DFT results

crystal; symmetry; system; experimental value; functional; remark; result
lead telluride (PbTe); P63/mmc; uniaxial strain ∥ [0001]: +2%, transverse dimensions constant; -; GFN1-xTB (tight binding); -; "energy relative to the unstrained cell 5.332 meV/atom; uniaxial stress, positive in tension 2.863 GPa"
HfZrMoSe6; R3; -; -; rev-vdW-DF2; -; "density of states within about 0.2 eV of the Fermi level 0.510 states/eV per atom; spin polarisation near the Fermi level 17.75 %; largest spin moment on one atom 1.069 μB"
Fe2CoNiB4; Cm; -; -; GGA-PBEsol; doubtful: it relaxed to a cell whose proportions differ from the given one's by over 8%; "density of states within about 0.4 eV of the Fermi level 0.470 states/eV per atom; spin polarisation near the Fermi level -14.23 %; largest spin moment on one atom 0.757 μB; energy relative to the Amm2 order -4.489 meV/atom"
ordered LaCo2In0.5Ga1.5; P-4m2; -; -; vdW-DF2; -; density of states within about 0.2 eV of the Fermi level 0.671 states/eV per atom
W4Ni; I4/m; (001)-plane biaxial strain: -2%; -; MEAM (force field); doubtful: it relaxed to a cell whose proportions differ from the given one's by over 8%; "energy relative to the unstrained cell 17.45 meV/atom; mean in-plane stress, positive in tension -9.821 GPa"
Ba2CaMoO6; C2/m; -; -; r²SCAN; -; computed band gap 2.58 eV
sulphur dioxide (SO2); P42/mbc; -; SO2 (Aea2): volume = 18.45 Å³/atom (143 K, diffraction); HSE06+D3; -; volume 14.4 Å³/atom
Sr3Mg2Cu2As4; P-3m1; -; -; GGA-PBEsol; -; electron effective mass 0.63 m_e